Simulation summary

compound  symmetry  case  theory  result  measured
NaAuTe₄  P2/c  -  HSE06  calculated band gap 0.85 eV  -
Pb2BrF3  P31m  -  PBE  density 7.21 g/cm³; energy above competing phases 27 meV/atom; cohesive energy 3.78 eV/atom  -
PbSnF₈  C2/m  -  r²SCAN  net magnetic moment 0.00 μB/atom  -
MgBeScF₇  R3  -  HSE06  net magnetic moment 0.00 μB/atom  -
CoNi₅Ir  P1  -  r²SCAN  volume 11.2 Å³/atom  -
Ni₃VS₄  P4̄3m  -  r²SCAN  volume 18.0 Å³/atom  -
K₂URuO₆  Fm3̄m  -  r²SCAN  calculated band gap 0.00 eV  -
LiMnH₂F₆  P1  -  r2SCAN+rVV10  net magnetic moment 0.00 μB/atom  -
Li₂HfTeO₆  R3  -  HSE06  calculated band gap 5.24 eV  band gap = 3.98 eV (powder)
Mn3(BO3)2  C2/m  -  r2SCAN+U  density 3.94 g/cm³; energy above competing phases 31 meV/atom  Mn3(BO3)2 (jimboite, Pnnm): density = 3.98 g/cm³ (measured specific gravity)
BaNi₂GeP  P4/nmm  -  r²SCAN  net magnetic moment 0.00 μB/atom  -
BiSb₃Te₆  R3m  -  r2SCAN+rVV10  net magnetic moment 0.00 μB/atom  -
HfCr6Be6  Immm  no spin  r²SCAN  density 6.54 g/cm³; cohesive energy 3.75 eV/atom; states at Fermi level 0.62 per eV per atom  -
LiTlO  P4/nmm  -  HSE06  calculated band gap 1.88 eV  -
CsFeTe₂  I4̄m2  -  r²SCAN  formation energy -0.59 eV/atom  -
CaZnO₂  R3̄m  -  HSE06  calculated band gap 4.47 eV  -